Simulation summary

Calculations on In6IrO12 [No. 148] with DFT-r2SCAN yield a largest atomic magnetic moment of 1.14 μB, a Js of 0.00 T and a magnetic energy difference ΔE = E_other − EFM (lowest-energy other order) of -5 meV per magnetic atom.

With DFT-r2SCAN, we obtain for NdRu2O5 [No. 15] an enthalpy of formation of -1.9 eV per atom.

With r2SCAN+rVV10, we obtain for Li8TeCl6 [Fm-3m] an atomic volume of 20 Å³ per atom.

With DFT-r2SCAN, we obtain for Ba2PtHfO6 [No. 225] a crystal density of 9.01 g/cm³ and an energy of cohesion of 6.01 eV per atom.

Calculations on CoF2 [No. 162] with DFT-HSE06 yield a largest atomic magnetic moment of 2.67 μB, a Js of 0.34 T and a magnetic energy difference ΔE = E_other − EFM (lowest-energy other order) of -17 meV per magnetic atom. Experiment gives CoF2 (rutile, P42/mnm) an ordered moment of 2.57 μB (powder, for Co, neutron diffraction).

Calculations on Gd2VO5 [No. 14] with r2SCAN+U yield a crystal density of 7.83 g/cm³ and a formation energy ΔEcp relative to the most competing phases of 46 meV per atom.

With r2SCAN+U, we obtain for MgMo2O4 [No. 227] an atomic volume of 12 Å³ per atom.

Calculations on PdZrF8 [No. 2] with r2SCAN+rVV10 yield a crystal density of 4.60 g/cm³, a formation energy ΔEcp relative to the most competing phases of 23 meV per atom and an energy of cohesion of 4.47 eV per atom.

With DFT-r2SCAN, we obtain for BaLa3As3S [No. 129] an atomic volume of 31 Å³ per atom.

Calculations on FeSn4 [No. 123] with PBEsol+DMFT at 600 K with a fixed double counting yield a magnetic-ion share of the DMFT DOS at the gap edge where that share is smaller (0 if gapless or if a wide band sets the gap) of 0.00 % and a DMFT lasting moment m averaged over the Fe sites of 1.28 μB.

Calculations on MoMnSb2 [Cm] with r2SCAN+rVV10 (remark: the magnetic order is undecided) yield a net spin moment of 0.8 μB/atom.

With r2SCAN+rVV10, we obtain for ZrSi2S6 [No. 14] a crystal density of 2.71 g/cm³, a formation energy ΔEcp relative to the most competing phases of 13 meV per atom and an energy of cohesion of 4.87 eV per atom.

Calculations on NiRhSe4 [No. 29] with DFT-r2SCAN yield an atomic volume of 18 Å³ per atom.

With r2SCAN+U+rVV10, we obtain for CrP2O6 [No. 139] a net spin moment of 0.0 μB/atom.

Calculations on Ru2VO7 [No. 13] with r2SCAN+rVV10 yield an enthalpy of formation of -1.6 eV per atom.

Calculations on Co2Au2O5 [No. 164] with r2SCAN+U yield an enthalpy of formation of -0.7 eV per atom.

Calculations on Ru3Au5 [P4/mmm] with DFT-r2SCAN yield a crystal density of 15.30 g/cm³, a formation energy ΔEcp relative to the most competing phases of 339 meV per atom, an energy of cohesion of 4.16 eV per atom and a Fermi-level density of states of 0.72 per eV per atom.

Calculations on double perovskite Sr2CrOsO6 [No. 148] with r2SCAN+U yield a crystal density of 7.16 g/cm³ and a formation energy ΔEcp relative to the most competing phases of -71 meV per atom.

With DFT-r2SCAN, we obtain for YPd4Ga3 [No. 146] a shear modulus μ of 33 GPa and a Young's modulus (Y) of 92 GPa.

Calculations on KCuCl3 [P42/mbc] with r2SCAN+U yield a crystal density of 2.93 g/cm³ and a formation energy ΔEcp relative to the most competing phases of 27 meV per atom. When KCuCl3 (monoclinic, P21/c) is measured, the density is 2.86 g/cm³.

Calculations on ScTi3Sb4 [No. 166] with r2SCAN+rVV10 yield an enthalpy of formation of -0.6 eV per atom.

Calculations on NbMn5Ru4 [No. 38] (spin polarization neglected) with DFT-r2SCAN yield an atomic volume of 13 Å³ per atom.

Calculations on Hf3Fe2Rh3Sn3 [No. 44] with DFT-r2SCAN yield a crystal density of 11.34 g/cm³, a formation energy ΔEcp relative to the most competing phases of 35 meV per atom, an energy of cohesion of 5.55 eV per atom and a Fermi-level density of states of 0.54 per eV per atom.

With DFT-r2SCAN, we obtain for PdSc2O4 [I4/mmm] a net spin moment of 0.0 μB/atom.